- F6 Fe1 Zr1 [Immm]: r2SCAN+U density 3.20 g/cm³, energy above competing phases 22 meV/atom
- La1 Mn1 O1 Sb1 [P4/nmm]: r2SCAN+rVV10 density 6.47 g/cm³, energy above competing phases -103 meV/atom, cohesive energy 5.38 eV/atom
- BaCaAlF7 [P-421m]: r²SCAN strain at the best match to Si(001) that keeps its symmetry 2.0 %, smallest cell that fits Si(001) within 2% 30 Å², strain at the best simple match to Si(001) that keeps its symmetry 2.0 %, strain at the best simple match to Si(001) 2.0 %
- MnSbO [P4/nmm]: r2SCAN+rVV10 largest atomic moment 3.71 μB, magnetisation 0.00 T, size of the spin polarisation at Fermi level 0.0 %
- Ba1 Ca1 O4 Si1 [I-4]: r²SCAN volume 16.8 Å³/atom; vs experiment: Ba1 Ca1 O4 Si1 (P63mc): volume 13.17 Å³/atom (diffraction)
- Heusler Ni2MnSb [Fm-3m]: GGA-PBE volume 13.9 Å³/atom; vs experiment: volume 13.50 Å³/atom (diffraction)
- 2H-CuFeO2 [P63/mmc]: r2SCAN+U density 5.50 g/cm³, energy above competing phases 10 meV/atom; vs experiment: CuFeO2 (delafossite, R-3m): density 5.41 g/cm³ (natural mineral)
- Cr2 O1 [C222]: r²SCAN smallest cell that fits Fe(001) within 2% 147 Å², strain at the best simple match to Fe(001) 10.5 %
- O6 Sr1 Tc2 [P42/mnm]: r²SCAN net moment 0.00 μB/atom
- Mn1 P1 [Fm-3m]: r²SCAN density 4.57 g/cm³, cohesive energy 3.77 eV/atom, states at Fermi level 0.336 per eV per atom; vs experiment: Mn1 P1 (Pnma): density 5.776 g/cm³ (X-ray)
- Co1 K1 O2 [P4/nmm]: r²SCAN density 3.81 g/cm³, energy above competing phases 17 meV/atom, cohesive energy 4.28 eV/atom; vs experiment: density 3.65 g/cm³ (tetragonal, powder, directly measured, not X-ray density)
- Ba1 Fe2 La1 O5 [P4/mmm]: r2SCAN+U density 6.37 g/cm³, energy above competing phases 25 meV/atom
- La2Mn2O3Se2 [I4/mmm]: HSE06 density 6.06 g/cm³
- Co1 O2 Rb1 [I-42d]: r²SCAN energy of formation -1.43 eV/atom
- La1 Mn1 O6 Ru1 [P312]: r²SCAN energy of formation -2.23 eV/atom
- Be1 Mn1 [Pm-3m]: r²SCAN net moment 1.39 μB/atom
- Co1 F1 La1 O2 [Pnma]: r²SCAN largest atomic moment 2.48 μB, magnetisation 0.00 T, lead of parallel spins over the best other order -93.5 meV per magnetic atom
- Ge1 H2 O4 Sr1 [I-42d]: r²SCAN net moment 0.00 μB/atom
- rutile FeF2: r2SCAN+U energy of formation -2.54 eV/atom; vs experiment: formation enthalpy -711.3 kJ/mol (298 K)
- Ba2FeF6 [I4/mmm]: r2SCAN+U net moment 0.00 μB/atom
- Bi1 Ca1 K1 [P4/nmm]: r²SCAN energy of formation -0.88 eV/atom
- CsSrAs [P4/nmm]: r²SCAN strain at the best match to Si(001) that keeps its symmetry 0.6 %, smallest cell that fits Si(001) within 2% 30 Å², strain at the best simple match to Si(001) 0.6 %
- Co5 Cs3 Fe2 Se10 [I-4m2]: r²SCAN largest atomic moment 3.48 μB, magnetisation 0.00 T, size of the spin polarisation at Fermi level 0.0 %, lead of parallel spins over the best other order -233 meV per magnetic atom
- Co5 Fe4 Mn1 [P4/mmm]: r²SCAN net moment 2.38 μB/atom